[GGA-PBEsol] Rb2TlPO4 [Imm2]: lowest ω_opt(Γ) (< 0 if imaginary) = 25.93 1/cm, onset energy of strong light absorption (abs. coeff. 10/μm) = 3.977 eV, reflectance (589 nm) = 10.14 %, 589 nm refractive index = 1.934, optical constant k at λ = 589 nm = 0.000, 193 nm refractive index = 1.374
[r2SCAN meta-GGA] SrB2PbO6 [R-3], ε_biax = -1.5% in the (0001) plane: ΔE vs. the undeformed cell = 3.695 meV per atom, average in-plane stress (tensile positive) = -2.918 GPa
[HSEsol] monoclinic cadmium metasilicate, +2% [010] uniaxial strain (remark: doubtful): harmonic mean of the directional hole effective masses = 2.915 m_e
[PET-OMat-S (machine-learned potential)] BeCaO2 [I-42d]: mean atomic volume = 10.4 Å³/atom
[r2SCAN meta-GGA] In6S2OSe6 [Imm2]: effective mass of electrons = 0.19 m_e
[PBEsol+DMFT] TaCo6Cu [P4/mmm], +2% [001] uniaxial strain: calculated band gap Eg = 0.00 eV
[DD-RSH-CAM] Cs4Ge2Cl4IBr3 [Amm2]: calculated band gap Eg = 2.99 eV
[r2SCAN meta-GGA] SnSi5N8 [Pm]: harmonic mean of the directional hole effective masses = 1.218 m_e, median ħω of optical transitions = 9.907 eV
[WC] Au8Ba2Bi3Sb [Pm]: density of states within about 0.4 eV of the Fermi energy = 0.307 states/eV per atom
[SOGGA] MoMn3Se4 [P-43m] (remark: doubtful): density of states within about 0.2 eV of the Fermi energy = 0.651 states/eV per atom, spin polarisation near the Fermi level = 61.03 %, largest atomic spin magnetic moment = 3.187 μB
[rev-vdW-DF2] C2N2 [Pbca], +1% biaxial strain in the (001) plane: calculated minimum direct band gap = 4.438 eV
[PET-MAD-S 1.6 (machine-learned potential)] InGaAl8As4P6 [Pm]: compression modulus = 72 GPa
[PET-OMat-S (machine-learned potential)] MnCo2Zn [Fm-3m]: formation energy = -0.02 eV per atom
[PET-OMat-S (machine-learned potential)] Cs2GeBr3Cl2I [Cm]: formation energy = -1.32 eV per atom
[r2SCAN meta-GGA] InSb (indium antimonide) [Cmcm], ε_biax = +2% in the (100) plane: calculated band gap Eg = 0.00 eV [measured: unstrained InSb (F-43m): band gap = 0.16 eV]
[GGA-PBEsol] InScGe2O7 [C2/m]: onset energy of strong light absorption (abs. coeff. 10/μm) = 4.267 eV, reflectance (589 nm) = 11.91 %, 589 nm refractive index = 2.054, optical constant k at λ = 589 nm = 0.000, 193 nm refractive index = 2.132, optical constant k at λ = 193 nm = 0.864
[GGA-PBEsol] BeCdHg4Zn2Te8 [Cm], pressurized to 1 GPa: mean atomic volume = 30.5 Å³/atom
[r2SCAN+rVV10] SnH3BCl5NSi [P21/m]: harmonic mean of the directional hole effective masses = 3.176 m_e
[GGA-PBEsol] CaTcF6 [R-3], ε_biax = -2% in the (0001) plane: a-axis lattice constant = 5.764 angstrom, c = 14.85 angstrom, ρ_calc = 2.937 g/cm3, average nearest-neighbor distance = 1.961 angstrom, minimum distance from Tc to its nearest neighbors = 1.924 angstrom, longest Tc–X distance (X = first-shell neighbor) = 1.924 angstrom
[r2SCAN meta-GGA] Nb15Mn [Cmmm]: density of states within about 0.4 eV of the Fermi energy = 1.217 states/eV per atom
[HSE06 hybrid DFT] C10H8Br2F2Sb2Pd [P-1]: calculated band gap Eg = 0.00 eV
[rVV10] C26H18N4Ni [Cmc21], pressurized to 1.5 GPa (remark: doubtful: the cell isn't fully relaxed): harmonic mean of the directional hole effective masses = 4.097 m_e
[rVV10] CClN [Pmmn], pressurized to 4.5 GPa: lowest ω_opt(Γ) (< 0 if imaginary) = 106.2 1/cm
[HSE12+SOC] Y2CrMoCSi2 [Cm]: mean atomic volume = 16.4 Å³/atom